DFT results

- Zr2Ti3C4N in Immm, no. 71: PET-OMat-S (machine-learned potential) mean atomic volume 11.3 A^3/atom
- Mg2Ga in P63/mmc: vdW-DF2 mean atomic volume 22.0 A^3/atom; vs lab value: Mg2Ga (P-62c): volume = 20.15 Å³/atom (diffraction)
- Sr2Sc2CuAgTe6 in Amm2, no. 38: GGA-PBEsol mean atomic volume 27.4 A^3/atom
- ordered In2Se0.5S0.5 in Pm, no. 6: GGA-PBEsol mean atomic volume 24.9 A^3/atom
- LiN3 in C2/m: GGA-PBEsol mean atomic volume 10.6 A^3/atom
- InAs in P42/mnm, no. 136: r²SCAN mean atomic volume 30.0 A^3/atom; vs lab value: InAs (F-43m): volume = 27.79 Å³/atom (diffraction)
- LuTeH in P-6m2: GGA-PBEsol mean atomic volume 17.5 A^3/atom
- Sc6Bi3Te2S in C2/m: r²SCAN mean atomic volume 24.9 A^3/atom
- ordered Mg0.5Cd0.5S in Pmmn, no. 59: r²SCAN mean atomic volume 19.0 A^3/atom
- wurtzite-derived Mg2SbN3: SevenNet-0 (machine-learned potential) mean atomic volume 14.0 A^3/atom
- W2Co in I4/mcm, no. 140: SevenNet-l3i5 (machine-learned potential) mean atomic volume 14.2 A^3/atom
- Cu4In2SnSb in Pm: HSE06 mean atomic volume 18.4 A^3/atom
- AlAsS4 in I-4: LDA (remark: doubtful: it relaxed to a cell whose proportions differ from the given one's by over 8%) mean atomic volume 21.8 A^3/atom
- Mg4AuCu2Al in C2/m, no. 12: PET-OMat-S (machine-learned potential) (remark: doubtful) mean atomic volume 17.0 A^3/atom
- Nb4Co6SiGe in P-6m2: GGA-PBEsol mean atomic volume 12.6 A^3/atom
- Ta4Pt4SiGe3 in Pm, no. 6: SevenNet-0 (machine-learned potential) (remark: doubtful: it relaxed to a cell whose proportions differ from the given one's by over 8%) mean atomic volume 16.1 A^3/atom
- Hf6CuTe2 in P-62m, no. 189: GGA-PBEsol mean atomic volume 20.1 A^3/atom
- Ta2NbRu3GeSi2 in Amm2, no. 38: PET-MAD-S 1.6 (machine-learned potential) mean atomic volume 14.8 A^3/atom
- Mg2Pd3Bi in C2/m, no. 12: GAM mean atomic volume 18.5 A^3/atom
- Ca3PdIn3Ge2 in P-62m, no. 189: r²SCAN mean atomic volume 23.0 A^3/atom
- CdHg4SSe4 in Imm2, no. 44: r²SCAN mean atomic volume 28.7 A^3/atom
- AsSBr in P21/m: r2SCAN+D3(BJ) mean atomic volume 25.5 A^3/atom
- Ca2LaInSe2S2 in P2/m: GGA-PBEsol mean atomic volume 25.9 A^3/atom
- ZnCd4S2Te3 in Cm: PET-OMat-S (machine-learned potential) mean atomic volume 30.4 A^3/atom
- Fr3FeF6 in Fm-3m, no. 225: r²SCAN mean atomic volume 22.3 A^3/atom
- PtIBrCl in C2, no. 5: r²SCAN mean atomic volume 29.9 A^3/atom
- Hf8AlGaGe2B4 in Imm2, no. 44: PET-OMat-S (machine-learned potential) mean atomic volume 17.5 A^3/atom
- TiMnFeCo in F-43m: GGA-PBEsol mean atomic volume 11.7 A^3/atom
- Cd4TeSe2S in Pm: Stillinger-Weber (force field) mean atomic volume 28.4 A^3/atom
- CoIn6Bi2 in P-62m, no. 189: GGA-PBEsol mean atomic volume 24.7 A^3/atom
- Co2AgCu2Al5 in Cm, no. 8: PET-OMat-S (machine-learned potential) mean atomic volume 14.1 A^3/atom
- Ti2CrIr in Fm-3m: GGA-PBEsol mean atomic volume 13.9 A^3/atom